Simulation summary

As measured, ZnO (P63mc) has a band gap of 3.37 eV (wurtzite). PBE+D3(BJ) gives wurtzite ZnO [P63mc] a computed min. direct gap of 0.858 eV.

Experimentally, Na2S (Fm-3m) has a bulk modulus of 49.4 GPa (antifluorite). PBEsol gives antifluorite sodium sulfide (remark: doubtful) a K_0 of 29 GPa.

EAM (force field) gives full-Heusler Co2FeAl a volume of 12.2 Å³ per atom.

PET-OMAD-S (machine-learned potential) gives Nb3NiZn [I4mm] (+1.6% strain along [100], no Poisson relaxation) an E_strain of 2.306 meV per atom and a σ (uniaxial, tension positive) of 2.949 GPa.

PBE gives BiSbO4 [Cmmm] (at 4 GPa) a maximum first-shell O–neighbour separation r_max of 2.092 angstrom and a ΔV/V of -2.755 %.

CHGNet 0.3.0 (machine-learned potential) predicts that Al2MoO6 [P4_2/mnm] (remark: without LO-TO splitting) has a highest-frequency Γ mode without LO–TO splitting of 743 cm^-1.

rVV10 gives WMoS2Te2 [P-6m2] (uniaxial strain ε = -1.5% along [1-100]) a lattice constant a of 3.356 angstrom, a length of lattice vector c of 13.47 angstrom, a volumetric mass density of 7.500 g/cm^3, an average nearest-neighbor distance ⟨d_NN⟩ of 2.599 angstrom, a shortest Te–X distance (X in the first shell) of 2.728 angstrom and a maximum first-shell Te–neighbour separation r_max of 2.737 angstrom.

Experiment gives Li8GeO6 (P63cm) a volume of 9.37 Å³/atom (diffraction). MACE-MPA-0 (machine-learned potential) predicts that Li8GeO6 [P6_3cm] has a volume of 9.7 Å³ per atom.

PBEsol gives CuGaS2 [Pmn21] a formation energy from the elements of -0.26 eV/atom.

GLLB-SC gives SnGeS2 [Pmn2_1] (remark: doubtful: the k-points may have missed a band edge, or a crossing of bands) a computed band-gap energy of 1.47 eV.

PBEsol predicts that RbKAl2F8 [Cmmm] has a formation energy from the elements of -3.34 eV/atom.

Experimentally, PdO (P42/mmc) has a volume of 12.23 Å³/atom (diffraction). PBE predicts that tetragonal PdO [P42/mmc] has a volume of 13.0 Å³ per atom.

LDA predicts that Mg3ZnO4 [Pm-3m] has an aggregate shear-wave velocity V_S of 5.103 km/s and a Debye temperature from elastic constants of 805.5 K.

EAM (force field) gives L10 FeNi [P4/mmm] (+2% equibiaxial strain in (001), other strain components zero) (remark: without LO-TO splitting) a highest-frequency Γ mode without LO–TO splitting of 430 cm^-1.

PBE gives Pb2TiHfO6 [Amm2] (at 1.5 GPa) a volume of 13.6 Å³ per atom.

MACE-MPA-0 (machine-learned potential) predicts that TaTiO4 [Cmmm] (ε_biax = +0.75% in the (100) plane) has an E_strain of 1.516 meV per atom and a mean in-plane stress (negative in compression) of 2.756 GPa.

PBEsol gives ZrMoCN [P-3m1] (ε_biax = -3% in the (0001) plane) a volume of 10.9 Å³ per atom.

MACE-MPA-0 (machine-learned potential) predicts that fcc palladium hydride (ε_biax = -0.8% in the (001) plane) has an E_strain of 0.227 meV per atom and a mean in-plane stress (negative in compression) of -0.525 GPa.

PBEsol+U predicts that cubic perovskite KNiF3 [Pm-3m] (remark: not the ground state) has a volume of 12.8 Å³ per atom.

In the lab, InS (Pnnm) shows a volume of 23.29 Å³/atom (diffraction). PBE+D3 predicts that InS (indium monosulfide) [Fm-3m] has a volume of 22.3 Å³ per atom.

LAK predicts that CaY2CrO6 [R-3] (remark: doubtful: it includes the strain energy of another functional's geometry) has a formation energy from the elements of -3.16 eV/atom.

In experiments on unstrained Al2TiO5 (orthorhombic, Cmcm), the density is 3.67 g/cm³ (298 K). PBEsol gives Al2TiO5 (aluminum titanate) [Cmc2_1] (uniaxial strain ε = +2% along [010]) a lattice constant a of 3.603 angstrom, a b of 9.640 angstrom, a length of lattice vector c of 9.517 angstrom, a volumetric mass density of 3.653 g/cm^3, an average nearest-neighbor distance ⟨d_NN⟩ of 1.860 angstrom and a shortest Ti–X distance (X in the first shell) of 1.832 angstrom.

PBEsol predicts that Hf2WTiO8 [Cmm2] (uniaxial strain ε = -2.4% along [001]) has a maximum first-shell Hf–neighbour separation r_max of 2.093 angstrom and a strain averaged over the two transverse directions of 0.817 %.

PBEsol predicts that W2MoSi6 [C222] (at 4 GPa) has a maximum first-shell Mo–neighbour separation r_max of 2.657 angstrom and a ΔV/V of -1.664 %.